Simulation summary

crystal  space group  system  functional  remark  result  experiment
tetragonal Ag$_{3}$CrO$_{4}$Cl  P4/nmm, no. 129  -  PBE+D2  doubtful: it includes the strain energy of another functional's geometry  E$_{form}$ -0.94 eV/atom  -
monoclinic SnSi$_{2}$S$_{6}$  C2, no. 5  -  MACE-MPA-0 (machine-learned potential)  -  E$_{form}$ -0.47 eV/atom  -
(001) monoclinic LiAg$_{2}$ surface  P2/m, no. 10  20.7 Å thick  PBE+D3  -  calculated bandgap energy 0.00 eV  -
(0001) corundum-type titanium sesquioxide surface  R-3c, no. 167  6.9 Å thick  RPBE  -  calculated bandgap energy 0.00 eV  bulk Ti2O3 (R-3c): band gap = 0.1 eV
LaScAl2O6  Imm2  -  DFT-PBE  -  calculated bandgap energy 3.74 eV  -
(11-20) rhombohedral InAlBi$_{2}$ surface  R-3m, no. 166  4.3 Å thick  DFT-PBE  -  conduction band minimum below the vacuum level 4.15 eV  -
K5Te3  P-1  As substituting for Te (10-fold site), 1 in 12  revPBE  doubtful: it includes the strain energy of another functional's geometry  substitution energy E$_{sub}$ 2.11 eV  -
(001) monoclinic Cd$_{2}$P$_{3}$I surface  C2/c, no. 15  14.7 Å thick  PBE+D3(BJ)  -  work function φ 4.91 eV  -
(010) orthorhombic BAlN$_{2}$ surface  Pmn2$_{1}$, no. 31  20.2 Å thick  RPBE  -  IP 4.58 eV  -
Li2ClI  R-3m  neutral I vacancy, 28-atom cell, from the pure elements  RPBE  doubtful: it includes the strain energy of another functional's geometry  ΔE$_{f}$ 2.74 eV  -
monoclinic CdCl$_{2}$ (cadmium(II) chloride)  C2/m, no. 12  cadmium-site aluminum, 1 out of 12  PBE+D3(BJ)  -  substitution energy E$_{sub}$ 0.47 eV  -
B20 NiSi  P213  (110) surface, 9.6 Å film  DFT (LDA)  -  work function φ 4.94 eV  NiSi (Pnma): work function = 4.7 eV
zinc-blende SiGe  F-43m, no. 216  -  SevenNet-0 (machine-learned potential)  -  volume 21.9 Å3/atom  -
Al5InP6  Cm  -  MACE-MPA-0+D3(BJ) (machine-learned potential)  -  E$_{form}$ -0.51 eV/atom  -
B2 RuAl  Pm-3m  (110) surface, 6.4 Å film  DFT-PBEsol  -  average DOS within approximately ±0.2 eV of the Fermi level 0.987 states/eV per atom  -
(110) tetragonal RuNiSi$_{2}$ surface  P4/mmm, no. 123  6.2 Å thick  DFT-PBEsol  -  average DOS within approximately ±0.2 eV of the Fermi level 0.507 states/eV per atom  -
(100) orthorhombic K$_{2}$Au$_{3}$ surface  Immm, no. 71  9.7 Å thick  r²SCAN+D4  doubtful: it includes the strain energy of another functional's geometry  E$_{surf}$ 0.48 J m-2  -
(110) cubic MoCoSi surface  F-43m, no. 216  7.8 Å thick  DFT-PBE  -  work function φ 4.47 eV  -
tetragonal W$_{2}$Mo  I4/mmm, no. 139  -  DFT (LDA)  -  average DOS within approximately ±0.2 eV of the Fermi level 0.534 states/eV per atom; average electron speed at the Fermi level 7.182 10⁵ m/s  -
KRbSn2O3  R-3m  neutral Sn vacancy, 28-atom cell  DFT-PBEsol  -  mean radial shift ⟨Δr⟩ of the defect's first neighbours (negative if inward) 0.231 Å; maximum atomic displacement in the host lattice 0.512 Å  -
zinc-blende InSb  F-43m  (110) surface, 11.7 Å film  PBE+D3  -  IP 4.39 eV  ionisation energy = 4.77 eV (single crystal, (110) face, 300 K, p-type, 5e14 cm-3, photoelectric emission)
monoclinic GeP (germanium monophosphide)  C2/m, no. 12  nanosheet, 1-layer slab  PBE+D3  -  electron band mass 0.26 m_e  -
monoclinic Sn$_{2}$SiGe$_{3}$  Cm, no. 8  -  DFT-PBE  -  Debye characteristic temperature from elastic data 292.5 K  -
(11-20) trigonal HgZnS$_{2}$ surface  P3m1, no. 156  7.9 Å thick  revPBE  -  IP 5.82 eV  -
cubic CsRb$_{3}$H$_{4}$  Pm-3m, no. 221  -  DFT-PBEsol  -  bulk modulus B 12 GPa  -
(110) orthorhombic Ti$_{2}$ZnSn surface  Pmmm, no. 47  4.7 Å thick  DFT-PBEsol  -  work function φ 4.56 eV  -
O3-type sodium cobalt oxide  -  -  DFT-PBEsol  -  lattice parameter along the a axis 2.890 Å; lattice constant c 15.44 Å  a = 2.886, c = 15.587 Å (O3-type layered, 300 K, hexagonal setting, synchrotron powder XRD)
trigonal MgCdTe$_{2}$  P3m1, no. 156  tellurium-site bismuth (next to 3 Cd and 1 Mg), 1 out of 18  DFT-PBEsol  doubtful  net spin magnetisation per cell 0.498 μ_B; largest atomic spin magnetic moment 0.112 μ_B  -
WSiGe  P3212  (0001) surface, 6.7 Å film  DFT-r2SCAN  -  E$_{surf}$ 1.73 J m-2  -
(11-20) yttrium hypocarbide electride surface  R-3m, no. 166  7.2 Å thick  DFT-r2SCAN  doubtful: it includes the strain energy of another functional's geometry  E$_{surf}$ 1.36 J m-2  -
ErTlSeTe  R3m  -  MACE-MPA-0 (machine-learned potential)  -  bulk modulus B 34 GPa  -
(0001) β-trisilicon tetranitride surface  -  4.4 Å thick  HSE06@PBE  -  calculated bandgap energy 2.62 eV  bulk Si3N4 (amorphous): band gap = 5.0 eV (stoichiometric)